1. InSc$_{2}$LuN$_{4}$ in I4/mmm: vdW-DF calculated lowest direct band-gap energy E$_{dir}$ 0.662 eV
2. AlCo$_{2}$Ge$_{2}$ in P-3m1, (0001) biaxial strain, ε = +2%: LDA calculated energy band gap 0.00 eV
3. Mo2VRh in P4/mmm, on the lattice of Ta2VRh: optB88-vdW calculated energy band gap 0.00 eV
4. Ti$_{2}$LaKO$_{6}$ in C2/m, ε_[010] = -1%, uniaxial: CAM-B3LYP+SOC calculated lowest direct band-gap energy E$_{dir}$ 8.216 eV
5. Mo4Ru3Al in P4/mmm: r2SCAN calculated energy band gap 0.00 eV
6. Mg2CdZnSe4 in R3m: PBEsol heat of formation -0.84 eV per atom
7. Mg3ZnO4 in P4/mmm, -3% uniaxial strain along [100]: HSE06+BSE 589 nm refractive index with excitonic contributions included 1.936
8. ZnSnS$_{2}$ in C2: TM m$_{e}$* 0.48 m_0
9. Ag$_{2}$TeBr$_{6}$ in R-3: rVV10 (remark: doubtful) m$_{e}$* 0.78 m_0
10. Y4Sn3Ge in Cm: PBEsol heat of formation -0.86 eV per atom
11. RhCuAl3 in I4mm: PBEsol heat of formation -0.48 eV per atom
12. Ge$_{2}$Sn$_{7}$C in R3m: r2SCAN atomic volume 28.8 Å³ per atom
13. Al$_{4}$Ir$_{6}$VTa in I4/mmm: SOGGA atomic volume 13.7 Å³ per atom
14. NaNCO in R3m: WC heat of formation -0.95 eV per atom [experiment: formation enthalpy = -405 kJ/mol (298.15 K, critically evaluated thermochemical data)]
15. Fe$_{4}$NiCo$_{3}$ in Im-3m: HSEsol magnetic moment per atom 2.53 μB/atom
16. V2AlZn5 in C222: BLYP electronic density of states near the Fermi level (within about 0.4 eV) 0.690 states/eV per atom, spin polarisation of the electronic states near the Fermi level -7.76 %, largest atomic spin magnetic moment 2.039 μ_B
17. AuSbO$_{4}$ in I-4: r2SCAN atomic volume 15.2 Å³ per atom
18. Ca2PbI6 in C2/m: MS1 m$_{e}$* 0.64 m_0
19. ordered LaIn$_{0.5}$Al$_{0.5}$ in P4/mmm: PBEsol heat of formation -0.43 eV per atom
20. NiPtIrHf in Pmmm: PBEsol electronic density of states near the Fermi level (within about 0.2 eV) 0.788 states/eV per atom, mean Fermi velocity ⟨v$_{F}$⟩ 2.854 10⁵ m/s, spin polarisation of the electronic states near the Fermi level -3.81 %, arithmetic mean of the Voigt and Reuss shear moduli 125.0 GPa, aggregate Young's modulus Y (VRH) 321.8 GPa, largest atomic spin magnetic moment 0.069 μ_B
21. Ga$_{2}$ZnPt$_{3}$ in P4/mmm: r2SCAN ρ$_{calc}$ 14.96 g/cm3, average nearest-neighbor distance ⟨d$_{NN}$⟩ 2.664 Å, unit-cell parameter a 3.223 Å, lattice constant c 8.441 Å, mean distance d$_{avg}$ of the 8 nearest atoms from the Pt site 2.678 Å
22. BaAs$_{2}$Bi in C2/m: HLE17 hole conductivity effective mass (directional harmonic mean) 0.940 m_0
23. ordered Hg$_{0.25}$Zn$_{0.75}$Se$_{0.5}$Te$_{0.5}$ in P3m1, ε_[11-20] = -1.5%, uniaxial: TPSSh calculated energy band gap 0.35 eV
24. Sc6N3S2O in C2/m: r2SCAN ρ$_{calc}$ 4.065 g/cm3, average nearest-neighbor distance ⟨d$_{NN}$⟩ 2.282 Å, unit-cell parameter a 5.760 Å, unit cell dimension b 9.955 Å, lattice constant c 5.896 Å, angle between the a and c axes of the conventional cell 108.8 degrees
25. MoTiSi$_{3}$C$_{5}$ in P3m1: HSE06 electronic density of states near the Fermi level (within about 0.2 eV) 0.218 states/eV per atom
26. calcium nitride chloride (Ca$_{2}$NCl) in R-3m: AFQMC cohesive energy of the solid 4.228 eV per atom
27. A15 Cr$_{3}$Ge, (001) biaxial strain, ε = -3%: PBEsol lowest zone-center optical phonon frequency (negative if imaginary) 157.1 cm^-1
28. Zn$_{4}$Co$_{2}$Mn in R-3m, in the unit cell of MnCo$_{2}$Al$_{4}$: BLYP magnetic moment per atom 0.63 μB/atom
29. Cs$_{2}$PoI$_{6}$ in I4/m: MVS (remark: doubtful) hole conductivity effective mass (directional harmonic mean) 0.888 m_0
30. Al$_{2}$GaBN$_{4}$ in I-42m, 3 GPa: PBEsol calculated lowest direct band-gap energy E$_{dir}$ 2.984 eV
31. Cd$_{2}$YPO$_{6}$ in R-3: PBEsol compression modulus 187 GPa
32. CdZrGeO5 in C2/c: LDA hole conductivity effective mass (directional harmonic mean) 2.954 m_0